Calculated properties

HSEsol gives mercury(I) sulfate (P2/c, monoclinic) a calculated band gap of 3.24 eV.
B3LYP predicts that tetragonal barium molybdate has a calculated band gap of 5.93 eV. Experiment gives it an optical gap of 4.3 eV (scheelite, powder, solid-state synthesis at 900 C, crystallite size 154 nm, UV-Vis absorption).
GGA-PBE predicts that Ba2GaSe4 (P21/c) has a lattice constant a of 13.359 Å, a lattice constant b of 6.520 Å, a lattice constant c of 20.988 Å and a cell angle β of 104.32 degrees. Experimentally, it has a = 13.239, b = 6.431, c = 20.643 Å (single crystal, single-crystal X-ray diffraction, on the paper's own axes).
rev-vdW-DF2 gives matlockite-type BaClF (P4/nmm) an energy of formation of -3.49 eV/atom.